Simulation summary

Q: What does r²SCAN give for CrB-type CaSi?
A: The intrinsic resistivity at 300 K is 36.8 μΩ-cm.
Experiment gives CaSi (Cmcm) a resistivity of 282 μΩ cm (polycrystal, 273 K).

Task: estimate the r²SCAN result for Ru3OsGa4Al4 [C2].
Answer: bulk modulus 190 GPa

Task: estimate the HSE result for Zn<sub>4</sub>SeS<sub>3</sub> [R3m].
Answer: κ<sub>ph</sub>(300 K) along a from HSE06 Boltzmann transport calculations 19.02 W/mK, bb component of the lattice thermal conductivity tensor at 300 K (BTE with HSE06 force constants) 19.02 W/mK, HSE06 κ<sub>ph</sub>(300 K) along the crystallographic c axis from the Peierls–Boltzmann equation 16.78 W/mK, HSE06 BTE mean free path Λ<sub>50</sub> at 50% thermal conductivity accumulation at 300 K 250.1 nm, κ<sub>L</sub>,avg (300 K, isotopically pure, BTE, HSE06) 19.14 W/mK and relative weight of the four-phonon channel in the scattering of phonons that carry heat, from HSE06-based Boltzmann transport at 300 K 14.0 %

Task: estimate the r²SCAN result for the CuB3P2S2(001) surface [P-4m2].
Answer: γ<sub>surf</sub> 1.23 J m⁻²

Task: estimate the r²SCAN result for the (331) surface plane of CoRhP [F-43m] (nonmagnetic calculation).
Answer: γ<sub>surf</sub> 2.02 J m⁻²

Q: What does a fit to the RPA's screening (on r2SCAN's bands) give for Cs2SeO3 [P-3m1]?
A: The range-separation parameter of the model dielectric function is 1.27 Å⁻¹.

Q: What does r²SCAN give for MgCu<sub>2</sub>Ge [Cmcm]?
A: The net magnetic moment μ is 0.00 μ_B/atom.

Q: What does Boltzmann equation in r2SCAN+rVV10 give for zincblende MgTe (temperature: 300)?
A: The r2SCAN BTE lattice thermal conductivity at 300 K, averaged over x, y and z is 15.37 W/mK, the lattice thermal conductivity along the least conductive direction at 300 K (dispersion-corrected r2SCAN) is 15.4 W/mK, the κ<sub>ph</sub> anisotropy ratio (max/min, 300 K, r2SCAN-BTE) is 1.00, the r2SCAN Boltzmann-equation mean phonon linewidth relative to frequency at 300 K is 0.82 % and the proportion of κ<sub>L</sub> due to wave-like phonon tunnelling at 300 K (Boltzmann equation, r2SCAN) is 0.72 %.

Q: What does HSE give for LaB<sub>3</sub>O<sub>6</sub> [Cc]?
A: The calculated band gap is 7.23 eV.

Task: estimate the Meep, on r2SCAN with the gap of HSE06 result for BaCaMgTe<sub>3</sub> [Cmcm].
Answer: flat-lens zone efficiency η under 532 nm illumination 68 %

Q: What does r2SCAN+rVV10 give for (SF3)(BF4) [R3m]?
A: The mass density is 2.32 g/cm^3, the E<sub>compound</sub> − E<sub>competing</sub> phases is 15 meV per atom and the crystal binding energy relative to isolated atoms is 4.11 eV/atom.

Q: What does r2SCAN+rVV10 give for TmIrTe [F-43m]?
A: The volume is 22.2 Å^3/atom.